Within DFT-LDA, tetragonal Li2LuCl5 (No. 87) (remark: doubtful) is found to have a hole conductivity effective mass (directional harmonic mean) of 1.121 m0.
β-yttrium pyrosilicate (+3% uniaxial strain along [001], other dimensions held) was studied in HSE06@PBE, where its calculated direct gap Eg,dir equals 6.620 eV.
Mo2SSe3 (P3m1) (+0.75% biaxial strain in the (0001) plane) was studied in SevenNet-0+D3(BJ) (machine-learned potential), where its V/N equals 19.6 Å3/atom.
cubic IrNiSi (No. 216) was studied in DFT (PBE), where its V/N equals 14.3 Å3/atom.
Within GFN1-xTB (tight binding), cubic ordered Si0.5Sn0.5 (No. 225) is found to have a V/N of 19.6 Å3/atom.
Within PW91, HfZrN2 (P4/mmm) (remark: without LO-TO splitting) is found to have a highest-frequency Γ mode without LO–TO splitting of 499 cm⁻¹.
Within GFN1-xTB (tight binding), tetragonal Si2CGe (No. 115) (-1% biaxial strain in the (001) plane) is found to have a lowest zone-center optical phonon frequency (negative if imaginary) of 154.3 cm⁻¹.
Within DFT (PBE), K2PdC2 (P-3m1) is found to have a length of lattice vector a of 5.166 Å, a c-axis lattice parameter of 5.285 Å, a density of 2.837 g cm⁻³, an avg. NN distance rNN of 2.122 Å, a shortest center-to-vertex distance in the C coordination polyhedron of 1.272 Å and a longest C bond length in the first coordination shell of 1.272 Å. When K2PdC2 (P-3m1) is measured, a = 5.076 Å (4 K, neutron powder diffraction).
Within DFT (PBE), CdIn (Pmmn) is found to have a density of states within about 0.2 eV of the Fermi energy of 0.429 states/eV per atom.
Ir4GeSi3 (Pm) was studied in MACE-MPA-0 (machine-learned potential), where its bulk modulus equals 191 GPa.
Within DFT (PBEsol), NaSbO3 (P4/mbm) is found to have a calculated band-gap energy of 0.69 eV. As measured, NaSbO3 (ilmenite, R-3) has a band gap of 3.6 eV.
Within DFT (PBEsol), rhombohedral ScZnInO4 (No. 160) is found to have a V/N of 12.6 Å3/atom.